{"formula": "GeZrO3", "sg": "#99", "xc": "PET-OMAD-S (machine-learned potential)", "volume [Å³ per atom]": 13.8}
{"formula": "Mg2Si", "sg": "Fm-3m", "case": "+0.8% uniaxial strain along [111]", "xc": "PBEsol", "lowest optical phonon at the zone centre (negative if imaginary) [cm⁻¹]": 258.1}
{"formula": "infinite-layer YNiO2", "xc": "HSE06", "remark": "doubtful", "magnetic moment [μB per atom]": 0.24}
{"formula": "CsRbNbCl4Br2", "sg": "#119", "case": "ε_[001] = -1.5%, uniaxial", "xc": "r2SCAN", "density of states within about 0.2 eV of the Fermi level [states/eV per atom]": 1.215, "energy relative to the unstrained cell [meV/atom]": 0.362, "uniaxial stress, positive in tension [GPa]": -0.192}
{"formula": "NiTi", "sg": "P-3", "case": "+1.12% shear strain between [0001] and [1-100]", "xc": "HISS", "calculated band gap [eV]": 0.00, "experiment": "unstrained NiTi (austenite, Pm-3m): band gap = 0 eV (metallic, no gap)"}
{"formula": "C4H6I2N2Zn", "sg": "Cmcm", "case": "at 2 GPa", "xc": "r2SCAN+D3(BJ)", "lattice constant a [Å]": 8.243, "lattice constant b [Å]": 10.45, "lattice constant c [Å]": 10.19, "density [g/cm³]": 3.038, "mean distance to the nearest neighbour [Å]": 1.353, "shortest distance from I to its first shell of neighbours [Å]": 2.515, "experiment": "C4H6I2N2Zn (Cmcm): a = 8.705, b = 11.391, c = 10.512 Å (220 K, diffraction, on the paper's own axes)"}
{"formula": "C7H9NO2Se", "sg": "P1", "case": "-1.2% uniaxial strain along [001]", "xc": "HSEsol", "calculated smallest direct gap [eV]": 5.155}
{"formula": "CuPS3", "sg": "#136", "case": "pressurized to 1 GPa", "xc": "HSE06", "volume [Å³ per atom]": 21.0}
{"formula": "In2CdTe2", "sg": "P21/m", "xc": "r2SCAN", "formation energy [eV per atom]": -0.26}
{"formula": "BaSrZrTiO6", "sg": "#216", "case": "ε_[001] = +1.5%, uniaxial", "xc": "r2SCAN", "energy relative to the unstrained cell [meV/atom]": 2.402, "uniaxial stress, positive in tension [GPa]": 3.967}
{"formula": "LaY5Sc2O12", "sg": "#1", "case": "pressurized to 6 GPa", "xc": "r2SCAN", "median energy of the optical transitions [eV]": 9.397}
{"formula": "C14H22CuN4", "sg": "#2", "xc": "SOGGA11", "largest spin moment on one atom [μB]": 0.565}
{"formula": "Au2CdSiSe3Te", "sg": "#8", "case": "pressurized to 0.5 GPa", "xc": "SevenNet-l3i5 (machine-learned potential)", "shear modulus (Hill average) [GPa]": 8.65, "Young's modulus (Hill average) [GPa]": 22.97, "Poisson's ratio (Hill average)": 0.327, "longitudinal speed of sound in a polycrystal [km/s]": 2.235, "transverse speed of sound in a polycrystal [km/s]": 1.132, "elastic Debye temperature [K]": 125.0}
{"formula": "1T-TaS2", "sg": "P-3m1", "xc": "r2SCAN+D3(BJ)", "lattice constant a [Å]": 3.362, "lattice constant c [Å]": 5.920, "density [g/cm³]": 7.024, "mean distance to the nearest neighbour [Å]": 2.464, "experiment": "a = 3.35, c = 5.86 Å (α, CdI2 type), density = 7.16 g/cm³ (1s, x-ray)"}
{"formula": "RhCoNi2Cu2", "sg": "#8", "xc": "HISS", "density of states within about 0.2 eV of the Fermi level [states/eV per atom]": 0.274, "spin polarisation near the Fermi level [%]": -9.03, "largest spin moment on one atom [μB]": 2.027}
{"formula": "Sn2C", "sg": "#225", "xc": "HSE06", "calculated band gap [eV]": 0.00}
{"formula": "CoCd", "sg": "#191", "case": "FM configuration", "xc": "r2SCAN", "density of states within about 0.2 eV of the Fermi level [states/eV per atom]": 0.653, "spin polarisation near the Fermi level [%]": -53.85, "largest spin moment on one atom [μB]": 1.607}
{"formula": "Mg3ZnV2O8", "sg": "#166", "case": "ε_[0001] = +2.4%, uniaxial", "xc": "HSE06", "largest spin moment on one atom [μB]": 1.097}
{"formula": "LiBSe2", "sg": "#122", "case": "ε_[001] = -1.5%, uniaxial", "xc": "MS0", "electron effective mass [electron masses]": 0.41}
{"formula": "VAu", "sg": "#123", "case": "ε_[001] = -3%, uniaxial", "xc": "r2SCAN", "remark": "doubtful", "density of states within about 0.2 eV of the Fermi level [states/eV per atom]": 1.206, "energy relative to the unstrained cell [meV/atom]": 2.145, "uniaxial stress, positive in tension [GPa]": -1.661}
{"formula": "ordered GeSe0.5Te0.5", "case": "2D slab, ε_biax = -1.5% in plane", "xc": "PBEsol", "energy relative to the unstrained cell [meV/atom]": 4.627, "mean in-plane stress, positive in tension [N/m]": -1.101}
{"formula": "NbCr3CN3", "sg": "#156", "xc": "HSE06", "calculated band gap [eV]": 0.00}
{"formula": "Hf2Al", "sg": "#139", "xc": "PBEsol", "elastic constant C13 [GPa]": 112.6, "elastic constant C33 [GPa]": 129.4, "elastic constant C44 [GPa]": 115.4, "Poisson's ratio (Hill average)": 0.327, "longitudinal speed of sound in a polycrystal [km/s]": 4.068, "transverse speed of sound in a polycrystal [km/s]": 2.062}
{"formula": "ReSTe", "sg": "#216", "case": "uniaxial [110] strain of +3%, laterally clamped", "xc": "SCAN0", "calculated band gap [eV]": 1.01}